We ran PET-OMat-S (machine-learned potential) on AlCd2PN4 in Pmn21 and found that its atomic volume is 12.4 Å³/atom.
When CaScGa in P4/nmm is calculated with PET-MAD-S 1.6 (machine-learned potential), the atomic volume is 26.1 Å³/atom.
We ran DFT-PBEsol on SnGaMn in I4mm (+1% biaxial strain in the (001) plane) and found that its atomic volume is 16.6 Å³/atom.
We ran DFT (LDA) on Si3Ge2Sn in I-4m2 (-1.2% uniaxial strain along [001]) and found that its atomic volume is 22.4 Å³/atom.
We ran DFT (r2SCAN) on AlGa3N4 in P-43m (+2.4% biaxial strain in the (001) plane) and found that its atomic volume is 11.4 Å³/atom.
When CdSiN2 in I-42d (at 2 GPa) is calculated with hybrid DFT (HSE06), the atomic volume is 11.6 Å³/atom.
We ran EAM (force field) on Cu6Pt3NiCo2 in C2/m and found that its atomic volume is 12.1 Å³/atom.
When unstrained PtV (P4/mmm) is measured, the volume is 14.08 Å³/atom (diffraction). We ran hybrid DFT (HSE06) on B19 PtV (-1.6% uniaxial strain along [010]) and found that its atomic volume is 13.7 Å³/atom.